At the DFT-HSE06 level, Mg6SeS5 (Pm) shows a mean atomic volume of 23.2 A^3/atom.
At the DFT-r2SCAN level, cadmium pyrotantalate (C2/m, monoclinic) shows a mean atomic volume of 15.6 A^3/atom. Experiment gives Cd2Ta2O7 (Fd-3m) a volume of 12.71 Å³/atom (diffraction).
According to DFT-PBEsol, PtCu (I41/amd) has a mean atomic volume of 13.4 A^3/atom.
According to rev-vdW-DF2, In₂Ga₄Te₃S₃ (Cm, monoclinic) has a mean atomic volume of 27.1 A^3/atom.
At the DFT-PBEsol level, ZrPtGe (Pnma, orthorhombic) shows a mean atomic volume of 16.8 A^3/atom. In experiments on it, the volume is 16.91 Å³/atom (295 K, diffraction).
At the MACE-MPA-0 (machine-learned potential) level, Co₃OsGa (Cm, monoclinic) shows a mean atomic volume of 12.0 A^3/atom.
According to PET-OMAD-S (machine-learned potential), SrCuRhSb₂ (P4/nmm, tetragonal) has a mean atomic volume of 21.8 A^3/atom.
According to DFT-PBEsol, Sr₅SnS₆ (C2/m, monoclinic) has a mean atomic volume of 26.3 A^3/atom.